| formula | space group | case | method | remark | result | observed |
|---|---|---|---|---|---|---|
| Ba2Nb2O7 | C2/m | -3% uniaxial strain along [010] | PBEsol | - | computed Eg^dir 4.371 eV | - |
| CuCdAlS3 | #8 | - | r2SCAN | - | ΔHf -0.89 eV per atom | - |
| ordered Nb0.5Ta0.5S1.5Te0.5 | #156 | - | r2SCAN+D3(BJ) | - | K0 51 GPa | - |
| MgZnSnO4 | #74 | - | HSE06 | - | computed Eg^dir 3.941 eV | - |
| W2IrCo | I4/mmm | on the lattice of W2IrRh | r2SCAN | - | average distance from each atom to its closest neighbor 2.750 Å; avg. NN distance at the Co site (12 neighbors) 2.753 Å | - |
| Sn3Ge5 | I-42m | - | r2SCAN | - | ΔHf 0.31 eV per atom | - |
| Ti3In2Al | #123 | keeping the Sc3In2Al lattice | PBEsol | - | D(E) averaged from about 0.2 eV below to about 0.2 eV above EF 1.095 states/eV per atom; free-carrier plasma energy averaged over all directions 3.329 eV; basal-plane Drude plasma energy ħω_p 3.793 eV; ⟨ρλ⟩ (orientational average) 13.97 10⁻¹⁶ Ω m²; in-plane ρλ product 10.67 10⁻¹⁶ Ω m²; ρλ along the c-axis 36.62 10⁻¹⁶ Ω m² | - |
| GaAl2BSb4 | #6 | - | optPBE-vdW | - | vt (polycrystal) 2.674 km s⁻¹; ΘD (elastic) 293.3 K | - |
| TaGe | #43 | - | HISS+SOC | - | computed band gap Eg 0.00 eV | - |
| CaSn | #63 | - | PBEsol | - | vt (polycrystal) 2.315 km s⁻¹; ΘD (elastic) 248.3 K | - |
| ordered HgS0.25Se0.75 | #8 | - | Stillinger-Weber (force field) | without LO-TO splitting | highest optical phonon frequency at Γ 331 cm-1 | - |
| TaNi5Al4 | #123 | - | PET-OMat-S (machine-learned potential) | - | minimum optical phonon frequency ω_min at the Γ point (imaginary modes negative) 76.21 cm-1 | - |
| LiLuAg | #189 | - | SevenNet-l3i5 (machine-learned potential) | doubtful: it relaxed to a cell whose proportions differ from the given one's by over 8% | K0 53 GPa | - |
| ordered Ba2Mg1.5Zn0.5Al | #8 | - | PBEsol | - | volume per atom 32.2 A^3/atom | - |
| 2H-SiC | #186 | +1.5% (11-20) biaxial strain | Tersoff (force field) | - | volume per atom 10.3 A^3/atom | unstrained SiC (P63mc): volume 10.34 Å³/atom (diffraction) |
| FrGaO2 | I-42d | - | r2SCAN | - | minimum optical phonon frequency ω_min at the Γ point (imaginary modes negative) 54.03 cm-1; average electronic part of the relative permittivity 3.522; long-wavelength refractive index n∞ averaged over polarisation directions 1.877; birefringence Δn (ne − no) -0.010 | - |